B2 ScAg | GGA-PBEsol | lattice constant a 3.383 Å [lab value: a = 3.412 Å (experimental lattice constant quoted from earlier work)]
alpha-InCl (P213, cubic) | PBE0 | lattice constant a 12.542 Å [lab value: a = 12.368 Å (diffraction)]
ZnAs (Pbca) | BEEF-vdW | lattice constant a 5.848 Å | lattice constant b 7.365 Å | lattice constant c 7.694 Å [lab value: a = 5.677, b = 7.28, c = 7.559 Å (X-ray diffraction, on the paper's own axes)]
inverse spinel CoGa2O4 (Imma, orthorhombic) | PBE+D3 (remark: D3 may have made this false) | lattice constant a 5.752 Å | lattice constant b 5.980 Å | lattice constant c 8.454 Å